Simulation summary

CdGe₂OS₆Sr₂ [P4̄2₁m, tetragonal], r2SCAN-optimized structure | HSE06 with spin-orbit coupling | calculated minimum vertical gap between the valence and conduction bands: 3.62 eV [observed: band gap 3.13 eV (powder, 295 K, diffuse reflectance)]
BaIrO3 [Pm-3m] | revPBE | volume: 13.7 Å³ per atom [observed: volume 13.79 Å³/atom (diffraction)]
diamond cubic Sn | SCAN | elastic tensor component C33: 63.6 GPa | elastic tensor component C44: 28.8 GPa | elastic tensor component C66: 28.8 GPa [observed: C44 36 GPa (gray tin (α), single crystal)]
Au₃Tm [Pmmn, orthorhombic] | rev-vdW-DF2 | volume: 19.2 Å³ per atom [observed: volume 18.83 Å³/atom (diffraction)]
hexagonal Laves phase LaOs₂ | HSEsol | cell parameter a: 5.260 Å | unit-cell parameter c: 9.290 Å [observed: a = 5.419, c = 9.083 Å (MgZn2 type (C14))]
OsTe2 [Pa-3] | optB88-vdW | cell parameter a: 6.496 Å [observed: a = 6.37 Å (C2 (pyrite type))]
tetragonal BFe₂ [I4/mcm, tetragonal] | LAK | cell parameter a: 5.206 Å | unit-cell parameter c: 4.265 Å [observed: a = 5.078, c = 4.249 Å (tetragonal)]
BiEuO₉W₂ [Pnma, orthorhombic] | r2SCANh | volume: 14.0 Å³ per atom [observed: volume 13.99 Å³/atom (293 K, diffraction)]
FeKO₂ [Pbca, orthorhombic] | r²SCAN | formation energy from the elements: -1.82 eV/atom [observed: formation enthalpy -691 kJ/mol (298 K, thermochemical tables)]
Co2VGa [Fm-3m] | LAK (remark: in its own antiferromagnetic order) | total magnetic moment per atom: 0.00 μB/atom [observed: saturation moment per atom 0.487 μB (at 4.2 or 5 K)]
C54 Si₂Ti [Fddd, orthorhombic] | vdW-DF-cx | modulus of elasticity in shear (isotropic): 116 GPa | aggregate Young's modulus: 276 GPa | ν_iso: 0.190 | elastic tensor component C11: 323 GPa | elastic tensor component C12: 30.0 GPa | elastic tensor component C13: 86.3 GPa [observed: shear modulus 115 GPa, Young's modulus 264 GPa (293 K), Poisson's ratio 0.24]
CaFeO₆Si₂ hedenbergite | vdW-DF3-opt2 | total magnetic moment per atom: 0.40 μB/atom
NH4Cl [P-43m] | PBE | volume: 9.8 Å³ per atom
lawsonite (CaAl₂Si₂O₇(OH)₂·H₂O) [Cmcm, orthorhombic] | r2SCAN+D4 | calculated minimum vertical gap between the valence and conduction bands: 6.14 eV
LuMnO3 [P63cm] | PBEsol | elastic tensor component C33: 359 GPa | elastic tensor component C44: 96.2 GPa | elastic tensor component C66: 56.3 GPa
portlandite (CaH₂O₂), cell and ions relaxed in r2SCAN+rVV10 | AFQMC (remark: in a supercell of 15 atoms, carried to the infinite crystal by the RPA) | volume: 10.9 Å³ per atom [observed: volume 10.96 Å³/atom (298 K, diffraction)]
ReO3-type F₃Sc | LAK | bulk modulus B: 101 GPa [observed: bulk modulus 61 GPa (290 K, neutron powder diffraction)]
BaO₉Te₄ [C2/c, monoclinic] | r2SCAN+D3 (remark: of the electrons alone, at long wavelengths) | optical refractive index: 2.04 | optical birefringence: 0.178
O₆RbScSe₂ [P6₃mc, hexagonal] | r2SCAN0 | calculated band-gap energy: 7.08 eV [observed: optical gap 4.9 eV (298 K, UV-vis diffuse reflectance)]
hexagonal B₂Mg | revPBE | modulus of elasticity in shear (isotropic): 115 GPa | aggregate Young's modulus: 272 GPa | ν_iso: 0.182 | elastic tensor component C11: 411 GPa | elastic tensor component C12: 55.7 GPa | elastic tensor component C13: 32.7 GPa [observed: shear modulus 115.6 GPa (polycrystal, 295 K, resonant ultrasound spectroscopy), Young's modulus 273.5 GPa (ceramic, resonant ultrasound spectroscopy), Poisson's ratio 0.181 (ceramic, resonant ultrasound spectroscopy)]
inverse spinel Fe₃O₄ | r2SCAN+U (remark: without LO-TO splitting) | ω_max(Γ): 680 cm-1 [observed: highest zone-centre phonon 670 cm⁻¹ (cubic spinel (above Verwey transition), single crystal, 150 K, polarized Raman scattering)]
CsCl-type IrSc | r²SCAN | formation energy from the elements: -1.12 eV/atom [observed: formation enthalpy -180 kJ/mol (give or take 0.031, by direct synthesis calorimetry)]
SbSeI [Pnma] | optB86b-vdW | volume: 31.7 Å³ per atom [observed: volume 31.15 Å³/atom (diffraction)]
sulvanite (Cu₃S₄V) | HSE06 | formation energy from the elements: -0.72 eV/atom